DFT results

formula, symmetry, functional, remark, result, measured
lithium cobalt antimonide (LiCo2Sb6), "R-3, no. 148", r²SCAN, -, magnetic moment 0.0 μ_B/atom, -
Cs2Ag2F9, C2/m, r²SCAN, the magnetic order is undecided, site magnetic moment (max.) 0.41 μB; magnetic polarization J 0.04 T; min(E_non-FM) − E_FM 0.0 meV per magnetic atom, -
Eu3(PO4)2, "P-3, no. 147", r2SCAN+rVV10, -, ρ 5.02 g/cm3; E_hull (compound itself excluded from the hull) 158 meV/atom; cohesive energy of the solid 5.85 eV per atom, -
strontium aluminum germanide (SrAl2Ge2), "I4/mmm, no. 139", r²SCAN, -, volume 22 Å³ per atom, -
potassium palladium fluoride (K2PdF4), "P4/mmm, no. 123", HSE, -, calculated minimum direct energy gap 3.63 eV, -
trirutile-type Bi2MgO6, -, r²SCAN, -, ρ 7.81 g/cm3; E_hull (compound itself excluded from the hull) 14 meV/atom; cohesive energy of the solid 3.98 eV per atom, -
Cs-Pt-Tl compound CsPtTl, "Pnma, no. 62", r²SCAN, -, ρ 9.80 g/cm3; cohesive energy of the solid 2.97 eV per atom; density of states at the Fermi level 0.259 per eV per atom, -
orthorhombic Sb2Se3, "Pnma, no. 62", GGA-PBE, -, formation energy -0.3 eV per atom, "formation enthalpy -128 kJ/mol (at 298.15 K, by direct synthesis calorimetry)"